In2CrO6 (space group I-42m)
functional: MACE-MPA-0 (machine-learned potential)
elastic stiffness coefficient c44: 26.37 GPa
VRH Poisson's ratio: 0.366
longitudinal sound speed in the polycrystalline material: 5.766 km/s
transverse acoustic velocity vT in polycrystalline form: 2.647 km/s
Debye temperature from elastic wave velocities: 379.2 K

ordered Rb0.5NaLi1.5P (space group R-3m)
functional: GGA-PBEsol
elastic stiffness coefficient c13: 14.71 GPa
elastic stiffness coefficient c33: 51.16 GPa
elastic stiffness coefficient c44: 20.06 GPa
VRH Poisson's ratio: 0.250
longitudinal sound speed in the polycrystalline material: 4.546 km/s
transverse acoustic velocity vT in polycrystalline form: 2.626 km/s

Ca2CrSbO6 (space group C2/m)
functional: GGA-PBEsol
harmonic mean of the directional hole effective masses: 2.268 mₑ
largest local magnetic moment (spin contribution): 2.618 Bohr magnetons
measured: Ca2CrSbO6 (P21/c): ordered moment 2.6 μB (for Cr, low-temperature neutron powder diffraction)

Ca2In (space group Pnma), under biaxial strain of -1% in the (001) plane
functional: PET-MAD-S 1.6 (machine-learned potential)
mean atomic volume: 31.5 Å3/atom
measured: unstrained Ca2In (Pnma): volume 32.53 Å³/atom (diffraction)